DFT results

[AM05] NbCo6Ge4Si2 (P-6m2): formation energy = -0.46 eV per atom
[PBEsol+D3] NaLuS2 (R-3m), +1.2% shear strain between [1-100] and [11-20]: hole effective mass (harmonic mean over directions) = 0.549 mₑ, energy relative to the unstrained structure = 0.226 meV/atom, stress in shear = 0.578 GPa
[r2SCAN] MoZrTi2C4 (C2/m): formation energy = -0.78 eV per atom
[PET-OMAD-S+D3(BJ) (machine-learned potential)] 1T-SnS2, +1.6% biaxial strain in the (0001) plane: energy relative to the unstrained structure = 4.605 meV/atom, mean in-plane stress σ∥ (positive = tensile) = 2.143 GPa
[SevenNet-l3i5 (machine-learned potential)] Ta2O5 (Pmmn) (remark: doubtful): total energy with respect to the Pmm2 structure = -43.60 meV/atom
[PBE] Ti3ZrS8 (C222): formation energy = -1.22 eV per atom
[PBEsol] SnO, 2D sheet, -0.5% uniaxial strain along a shortest lattice vector: ionization potential (IP) = 5.51 eV
[PBEsol] InGa2As3 (Imm2), at 0.5 GPa: V/N = 24.2 Å³ per atom
[PET-MAD-S 1.6 (machine-learned potential)] Sn3CGe2 (Cm): formation energy = 0.42 eV per atom
[PBEsol] Ba8Sb4OH2 (I4/mmm): c lattice constant = 37.40 Å, ρ_calc = 5.404 g cm⁻³, average nearest-neighbor distance = 2.901 Å [measured: a = 5.153, c = 37.917 Å (X-ray diffraction)]
[PBE0@PBE] beta-Si3N4, +1% uniaxial strain along [0001]: calculated bandgap = 6.20 eV [measured: unstrained Si3N4 (amorphous): band gap = 5.0 eV (approximate value)]
[MACE-MPA-0 (machine-learned potential)] NbVNi6 (C2/m): K0 = 214 GPa
[PBE] cubic NbC: V/N = 11.4 Å³ per atom [measured: volume = 11.16 Å³/atom (diffraction)]
[PET-OMat-S (machine-learned potential)] SnCu2Co (P4mm): lowest optical phonon frequency at Γ (imaginary shown as negative) = 99.60 cm⁻¹
[PBEsol] NbFeBa2O6 (P4/mmm) (remark: not the ground state): unit-cell parameter a = 3.991 Å, c lattice constant = 8.242 Å, ρ_calc = 6.569 g cm⁻³, average nearest-neighbor distance = 2.135 Å, d_min(Fe–first shell) = 1.996 Å, longest Fe bond length in the first coordination shell = 2.165 Å
[WC] IrRu3 (Pmm2), -1.5% biaxial strain in the (010) plane: mean density of states in a window of roughly ±0.2 eV centred on EF = 0.813 states/eV per atom, avg. Fermi velocity vF = 5.848 10⁵ m/s